RPBE predicts that CrP2 (space group P6/mmm) (remark: not the ground state) has a D(E) averaged from about 0.2 eV below to about 0.2 eV above EF of 0.916 states/eV per atom, a Fermi velocity averaged over the Fermi surface of 4.008 10⁵ m/s, a spin polarization near the Fermi level of 40.52 % and a highest spin moment of any atom of 2.052 μ_B.
PBEsol gives MgZn3O4 (space group P3m1, trigonal) (+2.4% biaxial strain in the (0001) plane, other dimensions held) a calculated VBM–CBM gap of 1.01 eV. When Mg0.25Zn0.75O (alloy, wurtzite, P63mc) is measured, the band gap is 3.8 eV (film, 300 K, optical absorption).
PBE gives CsKAu2 (space group P4/mmm) a density ρ of 6.413 g/cm³, an average nearest-neighbor distance of 3.542 angstrom, an a-axis length of 4.231 angstrom, a unit-cell edge length c of 8.187 angstrom and an average nearest-neighbor distance at the 8-coordinate K site of 3.453 angstrom.
PBE+D3(BJ) predicts that NiSbTe4 (space group P2/m, monoclinic) has a shortest Ni–neighbor distance in the first coordination shell of 2.629 angstrom and a largest Ni–ligand distance in the first coordination shell of 2.644 angstrom.
MACE-MPA-0 (machine-learned potential) predicts that SnGe2Si2 (space group Cm, monoclinic) (-1% biaxial strain in the (100) plane) has a volume per atom of 23.8 Å^3/atom.
PBE gives Al4NAsSb2 (space group R3m) a D(E) averaged from about 0.2 eV below to about 0.2 eV above EF of 0.194 states/eV per atom.
PBEsol gives molybdite (molybdenum trioxide) (remark: doubtful: it includes the strain energy of another functional's geometry) an energy relative to the Cmcm phase of -21.87 meV per atom.
r2SCAN+rVV10 predicts that Hf3GeO8 (space group Pm-3m, cubic) has an enthalpy of formation of -3.17 eV atom⁻¹.
optB86b-vdW gives LaIr3Ge2 (space group P6/mmm, hexagonal) a D(E) averaged from about 0.2 eV below to about 0.2 eV above EF of 0.345 states/eV per atom.
r²SCAN predicts that NbZrCN (space group P4/mmm, tetragonal) (-1% uniaxial strain along [100]) (remark: doubtful: it includes the strain energy of another functional's geometry) has a strain energy of 4.306 meV per atom.
PBEsol gives Sc2InN3 (space group Immm, orthorhombic) a minimum optical phonon frequency ω_min at the Γ point (imaginary modes negative) of 135.3 cm^-1, a mean clamped-ion dielectric constant of 9.528 and a n∞ (orientational average) of 3.087.
PBEsol gives Li4MoCrO8 (space group Amm2, orthorhombic) (-1.6% uniaxial strain along [010]) (remark: doubtful) an electron effective mass of 5.05 m_0.
PET-OMat-S (machine-learned potential) gives Li6NBr3 (space group I4/m, tetragonal) a volume per atom of 18.0 Å^3/atom. When Li6NBr3 (Fm-3m) is measured, the volume is 17.59 Å³/atom (diffraction).
r²SCAN predicts that In2GeSiO7 (space group Cm) (-2% biaxial strain in the (010) plane) has a calculated direct band gap of 3.345 eV.
PET-OMAD-S (machine-learned potential) predicts that CoCuTe4 (space group P2_1/c, monoclinic) (-1.5% biaxial strain in the (001) plane) has a volume per atom of 21.2 Å^3/atom.
PBEsol predicts that carbon dioxide (space group C2, monoclinic) has a shortest C–neighbor distance in the first coordination shell of 1.374 angstrom and a largest C–ligand distance in the first coordination shell of 1.413 angstrom.
MACE-MPA-0 (machine-learned potential) predicts that LaPbAlTiO6 (space group P4/nmm, tetragonal) has a bulk elastic modulus of 184 GPa.
PBE gives zinc-blende BP (space group F-43m) a bulk elastic modulus of 161 GPa. In experiments on it, the bulk modulus is 174 GPa (zinc blende, powder, 300 K, XRD in diamond anvil cell).
PBEsol predicts that wolframite nickel tungstate (+1% uniaxial strain along [100]) (remark: not the ground state; without LO-TO splitting) has a highest Γ-point phonon frequency of 826 cm^-1. As measured, unstrained NiWO4 (P2/c) has a highest zone-centre phonon of 887 cm⁻¹ (powder, Raman scattering).
PBEsol gives Cu5FBr4 (space group I4/mmm, tetragonal) a volume per atom of 17.8 Å^3/atom.
PBE predicts that TiGe (space group F-43m) (remark: doubtful: the cell is unstable against strain in DFT) has an elastic stiffness c11 of 51.96 GPa, an elastic stiffness c12 of 64.94 GPa and an elastic stiffness c44 of -11.57 GPa.
PBE gives ZrRuC (space group P-62m, hexagonal) (+2.4% biaxial strain in the (11-20) plane) an a-axis length of 6.416 angstrom, a unit-cell edge length c of 3.386 angstrom, a density ρ of 8.612 g/cm³, an average nearest-neighbor distance of 2.387 angstrom, a shortest C–neighbor distance in the first coordination shell of 2.211 angstrom and a largest C–ligand distance in the first coordination shell of 2.582 angstrom.
r2SCAN+rVV10 predicts that MoVP2Cl2 (space group P-6m2, hexagonal) has an a-axis length of 3.043 angstrom, a unit-cell edge length c of 12.86 angstrom, a density ρ of 4.506 g/cm³ and an average nearest-neighbor distance of 2.456 angstrom.
PBE predicts that Cd5Se4Te (space group I-4m2, tetragonal) has a volume per atom of 31.0 Å^3/atom.
SevenNet-0+D3(BJ) (machine-learned potential) gives InAlPAs (space group P3m1) (remark: without LO-TO splitting) a highest Γ-point phonon frequency of 399 cm^-1.
rev-vdW-DF2 predicts that α-tin monoxide (remark: doubtful: the gap is so narrow that the bands may be crossed or inverted) has a calculated direct band gap of 1.934 eV. Experiment gives it a smallest direct gap of 2.5 eV.
GW (G0W0 from PBE) gives Ga4TeSe3 (space group P3m1, trigonal) (-0.5% uniaxial strain along [0001]) a calculated VBM–CBM gap of 1.10 eV.
r2SCAN+D3(BJ) predicts that wurtzite aluminum phosphide has a minimum optical phonon frequency ω_min at the Γ point (imaginary modes negative) of 110.1 cm^-1 and a mean clamped-ion dielectric constant of 7.372. In experiments on AlP (F-43m), the electronic permittivity is 7.54.
GFN1-xTB (tight binding) gives hcp palladium an elastic stiffness c11 of 162.3 GPa, an elastic stiffness c12 of 163.4 GPa, an elastic stiffness c13 of 125.7 GPa, an elastic stiffness c33 of 196.7 GPa and an elastic stiffness c44 of 19.66 GPa.
r²SCAN predicts that zinc-blende InP (space group F-43m) has a shear modulus (VRH average) of 34.85 GPa, a Young's modulus (Voigt–Reuss–Hill average) of 87.94 GPa, an elastic stiffness c11 of 91.40 GPa, an elastic stiffness c12 of 46.55 GPa and an elastic stiffness c44 of 46.83 GPa. As measured, it has a shear modulus of 34.3 GPa (isotropic average of measured elastic constants), a Young's modulus of 89 GPa, a C11 of 102.2 GPa (zinc-blende, single crystal, 298 K, average of three measurements, ultrasound velocity), a C12 of 56.1 GPa (zincblende, 300 K) and a C44 of 46 GPa (cubic ZnS structure).
GFN1-xTB (tight binding) gives ScIn7N8 (space group C2/m) (-3% uniaxial strain along [001]) a strain energy of 7.710 meV per atom and a uniaxial stress (+ tensile, − compressive) of -7.520 GPa.
SevenNet-l3i5 (machine-learned potential) gives CdAl2S4 (space group I-4) (at 4 GPa) a volume per atom of 21.3 Å^3/atom. When CdAl2S4 (I-4) at ambient pressure is measured, the volume is 22.82 Å³/atom (diffraction).